We ran PBE on BeTiCTe(11-20) surface (R3m, No. 160) (10.0 Å thick film) (remark: doubtful: the cells may differ in a second way, such as a distortion that only some of them made, so their differences needn't come from the stated change) and found that its valence band maximum below the vacuum level is 4.45 eV. When Ge2SbAuTe5(11-20) surface (P3m1, No. 156) (4.3 Å thick film) is calculated with PBE, the valence band maximum below the vacuum level is 4.27 eV. We ran revPBE on Li3AgCl3Br(100) surface (I4mm, No. 107) (12.9 Å thick film) and found that its valence band maximum below the vacuum level is 5.66 eV. When a freestanding sheet of BiSbSe2Te (R3m, No. 160) (layer number N = 1) is calculated with HSE06@PBE, the valence band maximum below the vacuum level is 5.81 eV. Experiment gives BaO (Fm-3m) an ionisation energy of 5 eV (photoemission threshold). When rocksalt barium oxide(001) surface (Fm-3m, No. 225) (8.2 Å thick film) is calculated with HSE06@PBE, the valence band maximum below the vacuum level is 4.25 eV. When a sheet of Sb2SeTe2 (Cm) (1 layer) is calculated with r²SCAN+rVV10 (remark: doubtful), the valence band maximum below the vacuum level is 5.31 eV. When the (100) surface of In2AlAs3 (I-4m2) (10.5 Å film) is calculated with r2SCAN, the valence band maximum below the vacuum level is 5.20 eV. We ran PBEsol on the (100) surface of KH2N (P42/ncm) (9.9 Å film) and found that its valence band maximum below the vacuum level is 3.69 eV. We ran PBE0@PBE on AlInGaPSb2(110) surface (C222_1, No. 20) (17.2 Å thick film) and found that its valence band maximum below the vacuum level is 5.04 eV. As measured, KCl (Fm-3m) has an ionisation energy of 8.6 eV (slow-electron absorption). When the (001) surface of rock-salt KCl (Fm-3m) (18.7 Å film) is calculated with PBEsol, the valence band maximum below the vacuum level is 6.25 eV. When a freestanding sheet of Bi3SbTe6 (Pm, No. 6) (layer number N = 1) is calculated with PBE+D3(BJ), the valence band maximum below the vacuum level is 5.20 eV. When the (11-20) surface of ScZn2Te3H (P-6m2) (9.7 Å film) is calculated with r2SCAN, the valence band maximum below the vacuum level is 4.99 eV. When Sc3Al2N5(010) surface (Immm, No. 71) (8.9 Å thick film) is calculated with PBE, the valence band maximum below the vacuum level is 3.87 eV. We ran PBEsol on In2NAs(11-20) surface (P3m1, No. 156) (5.8 Å thick film) and found that its valence band maximum below the vacuum level is 4.98 eV. We ran PBEsol on Ga2AlP2As(11-20) surface (P3m1, No. 156) (3.9 Å thick film) and found that its valence band maximum below the vacuum level is 5.61 eV. When CsNaCl2(11-20) surface (R-3m, No. 166) (6.7 Å thick film) is calculated with HSE06@PBE, the valence band maximum below the vacuum level is 6.49 eV.